Computed values

PuPt in Cmcm by DFT-r2SCAN => volume 22.9 Å³/atom
Ag in Im-3m, at 2 GPa by DFT-HSE06 => volume 17.6 Å³/atom; vs measured: Ag (Fm-3m) at ambient pressure: volume = 17.05 Å³/atom (293 K, diffraction)